At the PBEsol level, UPS (P4/nmm) shows an atomic volume of 18 Å3/atom. As measured, UPS (P4/nmm) has a volume of 19.34 Å³/atom (diffraction).
At the PBE level, Ba$_6$Fe$_3$Ge$_5$Te$_5$ (R$\bar{3}$m, No. 166) shows a formation energy of -1.1 eV atom⁻¹.
At the r²SCAN level, LuBiHfO2 (I4mm) shows a mass density of 11.54 g/cm3, an energy above the lowest-energy combination of other phases of 58 meV atom⁻¹, an atomization energy per atom of 6.32 eV atom⁻¹ and a density of states at the Fermi energy of 0.28 per eV per atom.
At the PBE+U level, Fe2GeO5 (I41/amd) shows an E(lowest non-altermagnetic order) − E(lowest altermagnetic order) of 1.3 meV per magnetic atom, an average AM spin splitting of 0.090 eV and a maximum altermagnetic splitting ΔE$_{max}$ of 0.46 eV.